Computed values

Formula  Space group  System  Functional  Remark  Calculated smallest direct gap [eV]  measured
Li2TaNbO6  R-3  at 2 GPa  HSE06@PBE  -  4.961  -
BaAlSiH  P3m1  -0.5% biaxial strain in the (0001) plane  LDA (VWN)  -  1.163  -
Ge4SSeTe2  Pm  -  r²SCAN  -  0.764  -
ordered W0.75Mo0.25Se2  Imm2  -0.75% biaxial strain in the (010) plane  PBE+D3(BJ)  -  1.139  -
PbHfO2S  P4/mmm  at 5 GPa  GGA-PBE  -  1.480  -
ordered CdSe0.5Te0.5  Cm  -  HSE06@PBE  -  1.121  -
Sr2SeSO2  R3m  -  AM05  -  0.544  -
Li2HfMoO6  R-3  -  PBE+U  -  2.401  -
Na2TaNbO6  R3  -  LDA  -  4.204  -
SnSiO4  Cmmm  +0.5% biaxial strain in the (010) plane  GW (G0W0 from LDA)  -  4.118  -
Na2YTe2F  Cmmm  -  WC  -  1.182  -
ordered Sn0.5Ge0.5Se  Cmc21  +0.8% biaxial strain in the (100) plane  HSE06@PBE  -  0.423  -
SiO2  C2221  -3% biaxial strain in the (100) plane  HSE  -  7.648  unstrained SiO2 (P42/mnm): optical gap 8.75 eV (single crystal, 290 K, optical absorption threshold)
Mg3PAs  Cmme  -1.2% uniaxial strain along [001]  HSE  -  1.316  -
Ce2ZrO6  P-3m1  -  HSE  -  3.314  -
Tl3PBr6  Fm-3m  at 1 GPa  GLLB-SC  -  0.885  -
Zr3GeO8  I-42m  -0.8% biaxial strain in the (001) plane  HSE06@PBE  -  6.254  -
In2GaAlS6  R3  -  HSE06@PBE  -  1.794  -
CdZn4S4Te  R3m  +2% biaxial strain in the (0001) plane  WC  -  0.266  -
BiSbSe3  Pmc21  -  HSE06@PBE  -  1.330  -
GaAl2Sb2As  Imm2  -  HSE06@PBE  -  1.028  -
LaH2F  P6/mmm  -  MS2  -  2.889  -
ordered Ga0.25Al0.75N  Pm  -1% biaxial strain in the (010) plane  PBE+D4  -  3.624  Ga0.25Al0.75N (alloy, wurtzite, P63mc): band gap 5.25 eV (film, 300 K, deep-UV photoluminescence)
TaSbO5  Cmcm  -  r²SCAN+rVV10  -  1.771  -
GeS  -  nanosheet  GLLB-SC  -  3.259  -
GeZnSSe  P-6m2  -  rev-vdW-DF2  doubtful: the gap is so narrow that the bands may be crossed or inverted  0.244  -
In2SbBr  -  nanosheet, on the lattice of In2SbCl  RPBE  -  1.452  -
Ca2Mg4AsBi3  Cm  -1.2% uniaxial strain along [001]  GGA-PBE  -  0.471  -
MgCdHf2O6  R3  +1.12% shear strain between [0001] and [11-20]  GGA-PBEsol  -  3.689  -
MgZnSSe  R3m  -  HSE06@PBE  -  2.985  -
Ge2Sc2Te5  P-3m1  +3% uniaxial strain along [1-100]  HSEsol  -  0.964  -
ordered AlSb0.25As0.75  P-43m  -1.5% uniaxial strain along [001]  PBEsol+D3(BJ)  -  0.535  -